DFT results

Calculations on V4O3(PO4)2 (space group No. 2) with r2SCAN yield a volumetric mass density of 4.13 g cm⁻³, a formation energy ΔEcp relative to the most competing phases of -9 meV atom⁻¹ and a cohesive energy of 5.92 eV per atom. Calculations on MoF3 (space group P4/mmm) with r2SCAN yield a volume of 17.2 Å³/atom. Measurements on MoF3 (Pm-3m) find a volume of 14.81 Å³/atom (diffraction). With PBEsol, Reuss's bound at 300 K, we obtain for USbS (space group P4/nmm) a bulk modulus in the Reuss approximation at 300 K calculated with the PBEsol functional of 83.6 GPa. With r2SCAN+rVV10, we obtain for RbBi2CuSe3S (space group No. 63) a volume of 27.0 Å³/atom.